DFT results

Formula & Symmetry & Case & Theory & Remark & Result & experiment \\
\hline
Zr$_4$CoAg & P4/mmm, No. 123 & - & r2SCAN+rVV10 & - & density of states within about 0.2 eV of the Fermi level 0.532 states/eV per atom; spin polarisation near the Fermi level -12.68 %; largest spin moment on one atom 1.493 μB & - \\
Ru$_2$AgGa$_4$ & I4/mmm, No. 139 & - & r2SCAN meta-GGA & - & density of states within about 0.2 eV of the Fermi level 0.410 states/eV per atom & - \\
CuAl$_5$ & P$\bar{3}$m1, No. 164 & - & r2SCAN+SOC & - & density of states within about 0.2 eV of the Fermi level 0.389 states/eV per atom & - \\
Mg$_2$InGa & P4/mmm, No. 123 & - & r2SCAN+rVV10 & - & density of states within about 0.2 eV of the Fermi level 0.352 states/eV per atom & - \\
TiN & P$\bar{6}$m2, No. 187 & - & r2SCAN+SOC & - & density of states within about 0.2 eV of the Fermi level 0.464 states/eV per atom; largest spin moment on one atom 0.600 μB; largest orbital moment on one atom, in size 0.009 μB; energy relative to the rocksalt structure 340.7 meV/atom & - \\
Nb$_2$AlC & R$\bar{3}$m, No. 166 & +3% isotropic strain within the (0001) plane & rMS-RPBEl & - & density of states within about 0.2 eV of the Fermi level 0.496 states/eV per atom; mean Fermi velocity 4.497 10⁵ m/s & - \\
LaZn$_3$Al & I4mm, No. 107 & - & SCAN+rVV10 & - & density of states within about 0.2 eV of the Fermi level 0.395 states/eV per atom & - \\
LuAl$_2$Si$_2$ & P$\bar{3}$m1, No. 164 & - & mBEEF & - & density of states within about 0.2 eV of the Fermi level 0.277 states/eV per atom & - \\
RhCuTe$_4$ & P2/m, No. 10 & ε = +1.6% along [100], all other strain components zero & rev-vdW-DF2 & - & density of states within about 0.2 eV of the Fermi level 0.306 states/eV per atom & - \\
NbCuCo$_4$ & F$\bar{4}$3m, No. 216 & - & HSE06 hybrid DFT & - & density of states within about 0.2 eV of the Fermi level 0.482 states/eV per atom; spin polarisation near the Fermi level -44.83 %; largest spin moment on one atom 2.029 μB & - \\
Cr$_5$Pb & Cmmm, No. 65 & - & DFT (PBEsol) & doubtful & density of states within about 0.2 eV of the Fermi level 0.631 states/eV per atom; spin polarisation near the Fermi level -62.59 %; shear modulus (Hill average) 70.97 GPa; Young's modulus (Hill average) 184.3 GPa; largest spin moment on one atom 1.547 μB; Poisson's ratio (Hill average) 0.299 & - \\
MoV$_5$ & Cmmm, No. 65 & - & vdW-DF3-opt2 & - & density of states within about 0.2 eV of the Fermi level 1.441 states/eV per atom & - \\
Zr4GaO2S & P-6m2 & on the lattice of Zr4GaN2S & revTPSS & - & density of states within about 0.2 eV of the Fermi level 0.850 states/eV per atom & - \\
Ti4TaAg3Al2 & P4mm & - & HISS & - & density of states within about 0.2 eV of the Fermi level 0.680 states/eV per atom & - \\
SrIrZn$_2$ & R3m, No. 160 & - & SG4 & - & density of states within about 0.2 eV of the Fermi level 0.488 states/eV per atom; mean Fermi velocity 4.193 10⁵ m/s & - \\
Cu2InFeSe4 & I-42m & - & DFT-LDA & - & density of states within about 0.2 eV of the Fermi level 0.611 states/eV per atom; spin polarisation near the Fermi level -24.39 %; largest spin moment on one atom 3.097 μB & - \\
YZrInAl & P4mm, No. 99 & - & MS-B86bl & - & density of states within about 0.2 eV of the Fermi level 0.765 states/eV per atom; mean Fermi velocity 3.249 10⁵ m/s & - \\
IrGe & P63/mmc & - & DFT (PBEsol) & - & density of states within about 0.2 eV of the Fermi level 0.360 states/eV per atom; mean Fermi velocity 8.284 10⁵ m/s; shear modulus (Hill average) 71.98 GPa; Young's modulus (Hill average) 193.7 GPa; elastic constant C11 250.4 GPa; elastic constant C12 183.6 GPa & - \\
RhAlCu$_6$ & P4/mmm, No. 123 & - & GAM & doubtful & density of states within about 0.2 eV of the Fermi level 0.299 states/eV per atom & - \\
Ti$_4$IrAg & P4/mmm, No. 123 & under 8 GPa pressure & r2SCAN meta-GGA & - & density of states within about 0.2 eV of the Fermi level 0.476 states/eV per atom & - \\
GaBNSb & Pmc21 & - & HSE12 & - & density of states within about 0.2 eV of the Fermi level 0.166 states/eV per atom & - \\
NiCuAl$_2$ & P$\bar{6}$m2, No. 187 & - & DFT (PBEsol) & - & density of states within about 0.2 eV of the Fermi level 0.373 states/eV per atom; mean Fermi velocity 5.964 10⁵ m/s; shear modulus (Hill average) 69.54 GPa; Young's modulus (Hill average) 178.7 GPa; elastic constant C11 202.7 GPa; elastic constant C12 93.29 GPa & - \\
AuSnBi & F-43m & - & DFT-LDA & - & density of states within about 0.2 eV of the Fermi level 0.367 states/eV per atom; mean Fermi velocity 7.769 10⁵ m/s & - \\
TiV$_4$W & F$\bar{4}$3m, No. 216 & - & HSE06 hybrid DFT & - & density of states within about 0.2 eV of the Fermi level 1.290 states/eV per atom & - \\
La$_5$Te & P4/mmm, No. 123 & at the lattice parameters of Y$_5$Te & HISS & - & density of states within about 0.2 eV of the Fermi level 0.811 states/eV per atom & - \\
W2VB4 & Immm & - & SCAN & - & density of states within about 0.2 eV of the Fermi level 0.371 states/eV per atom & - \\
NbWTiC$_3$ & P3m1, No. 156 & - & r2SCAN+rVV10 & - & density of states within about 0.2 eV of the Fermi level 0.432 states/eV per atom & - \\
RhPdZnAl & P4mm, No. 99 & - & DFT-LDA & - & density of states within about 0.2 eV of the Fermi level 0.291 states/eV per atom; mean Fermi velocity 6.108 10⁵ m/s & - \\
InAl$_3$N$_3$As & R3m, No. 160 & +1.5% equibiaxial strain in (0001), other strain components zero & DFT-LDA & - & density of states within about 0.2 eV of the Fermi level 0.147 states/eV per atom; energy relative to the unstrained cell 4.789 meV/atom; mean in-plane stress, positive in tension 3.581 GPa & - \\
γ′-Ni$_3$Al & - & +1.6% equibiaxial strain in (001), other strain components zero & HSE06 hybrid DFT & - & density of states within about 0.2 eV of the Fermi level 0.235 states/eV per atom; spin polarisation near the Fermi level 21.44 %; largest spin moment on one atom 0.542 μB; energy relative to the unstrained cell 6.669 meV/atom; mean in-plane stress, positive in tension 5.784 GPa & unstrained Ni3Al (cubic Cu3Au type (L1_2), Pm-3m): ordered moment = 0.075 μB (for Ni, magnetisation) \\
Ta$_3$Ru$_4$Al & Cmmm, No. 65 & - & DFT (PBEsol) & - & density of states within about 0.2 eV of the Fermi level 0.773 states/eV per atom & - \\
NbAuPd & Cmme & - & DFT-LDA & - & density of states within about 0.2 eV of the Fermi level 0.671 states/eV per atom & - \\